Computed values

| crystal | symmetry | system | method | remark | result | experiment |
|---|---|---|---|---|---|---|
| ordered In₀.₅Ga₀.₅Se | P3m1 | 2D slab, 1-layer | PBE+D3(BJ) | doubtful | electron affinity 4.40 eV | - |
| CdSnSb₂ | P3m1 | (112̄0) face, 9.2 Å thick film | PBEsol | - | surface energy 0.35 J/m2 | - |
| zirconium disulfide | P2₁/c | - | MACE-MPA-0 (machine-learned potential) | - | energy of formation -1.43 eV/atom | ZrS2 (hexagonal, P-3m1): formation enthalpy -577.4 kJ/mol (298 K) |
| SrPdCdGa₂ | Cmme | Mg atom occupying a Cd lattice site (MgCd), 1 of 6 replaced | PBEsol | - | density of states within about 0.4 eV of the Fermi level 0.517 states/eV per atom | - |
| Mo₂Cr | I4/mmm | (110) face, 4.3 Å thick film | WC | doubtful: it includes the strain energy of another functional's geometry | surface energy 2.93 J/m2 | - |
| ZrVSi2 | Pmn21 | (100) surface, 7.3 Å film | LDA | - | work function 4.18 eV | - |
| FeNbSe₄ | P6̄m2 | neutral Nb antisite on the Fe site (NbFe), 24-atom host supercell, chemical potentials taken from the elemental phases | rev-vdW-DF2 | - | defect formation energy -1.89 eV | - |
| GaAlInN₃ | P3m1 | neutral Al antisite on the Ga site (AlGa), 24-atom host supercell, chemical potentials taken from the elemental phases | optB88-vdW | doubtful: it includes the strain energy of another functional's geometry | defect formation energy -2.63 eV | - |
| ordered H₂Cd₀.₅Zn₀.₅O₂ | P2/m | 2D slab, 1-layer | HSE06@PBE | - | ionization energy 5.53 eV | - |
| ordered Cd₀.₅Zn₀.₅WO₄ | P2 | Nb atom occupying a W lattice site (NbW) (6-fold site), 1 of 4 replaced | AM05 | doubtful: the moment doesn't fit the electron count, so bands are partly filled on this k-mesh | computed widest gap near the Fermi level 2.923 eV; computed gap between filled and empty levels 0.000 eV | - |
| Ge₂SiN₄ | Cc | neutral Ge-site vacancy (VGe) (site 2 of 2), 28-atom host supercell, chemical potentials taken from the elemental phases | PBEsol | - | defect formation energy 8.35 eV | - |
| face-centered cubic strontium | - | - | PBE | - | volume 54.4 Å³/atom | volume 56.32 Å³/atom (diffraction) |
| β-gallium selenide | P6₃/mmc | 2D slab, 4-layer-thick film | PBEsol+D3(BJ) | - | computed smallest direct gap 1.015 eV | bulk GaSe (P63/mmc): smallest direct gap 1.97 eV (powder, diffuse reflectance) |
| antifluorite Li2Se | Fm-3m | (111) surface, 13.7 Å film | SCAN | - | electron affinity 1.02 eV | - |
| zirconium dioxide | Pca2₁ | (100) face, 7.9 Å thick film | PBE | doubtful: it includes the strain energy of another functional's geometry | surface energy 1.07 J/m2 | ZrO2 (monoclinic, P21/c): mean surface energy 2.9 J/m² (surface enthalpy, hydrated surface, averaged over facets, calorimetry on nanoparticles) |
| Ta3Sn | Pm-3n | - | PBE | - | highest zone-centre vibration of the computed cell 188.1 cm⁻¹ | - |
| BeGePAs | R3m | (11-20) surface, 5.6 Å film | PBEsol | - | work function 5.44 eV | - |
| sodium carbide | I4₁/acd | - | r2SCAN | - | computed smallest direct gap 3.796 eV | - |
| VNbC2 | P-6m2 | B substituting for C, 1 in 18 | PBEsol | - | density of states within about 0.4 eV of the Fermi level 0.715 states/eV per atom | - |
| MoReS₄ | - | neutral S-site vacancy (VS) (next to 1 Mo and 2 Re) in a sheet, periodic cell with 36 atoms | LDA | doubtful | density of states within about 0.4 eV of the Fermi level 0.336 states/eV per atom | - |
| zinc blende copper(I) chloride | - | (110) face, 5.6 Å thick film | PBEsol | - | electron affinity 3.89 eV | - |
| ordered Sc₀.₅Al₀.₅N | C2/m | (010) face, 4.5 Å thick film | BLYP | - | ionization energy 3.27 eV | - |
| cubic magnesium stannide | - | (111) face, 11.8 Å thick film | PBE | doubtful: the gap is so narrow that the bands may be crossed or inverted | computed band gap 0.12 eV | bulk Mg2Sn (antifluorite, Fm-3m): band gap 0.33 eV (0 K) |
| AlBN2 | P3m1 | Ge substituting for Al, 1 in 9 | PBEsol | - | substitution energy 4.80 eV | - |
| CoNiSi₂ | Pmm2 | (110) face, 6.5 Å thick film | LDA | doubtful: it includes the strain energy of another functional's geometry | surface energy 1.77 J/m2 | - |
| RuFe | Pm3̄m | - | PBEsol | - | computed band gap 0.00 eV | - |
| ordered Sn₀.₅Ge₀.₅Te | Cm | (010) face, 4.3 Å thick film | HSE06 | - | computed smallest direct gap 1.064 eV | - |
| ordered Mg₀.₅Zn₀.₅O | R3̄m | (101̄0) face, 5.2 Å thick film | PBEsol | - | surface energy 1.76 J/m2 | - |
| WSeTe | R3m | 2D slab, 3-layer-thick film | B3LYP | - | computed smallest direct gap 1.164 eV | - |
| Sc2InN3 | Immm | (001) surface, 14.4 Å film | PBEsol | - | surface energy 2.78 J/m2 | - |
| HfVSe₄ | P2/m | 2D slab, 2-layer-thick film | PBE+D3(BJ) | - | work function 5.37 eV | - |
| Cu₃Al₄ | C2/m | (100) face, 17.4 Å thick film | r2SCAN | - | computed band gap 0.00 eV | - |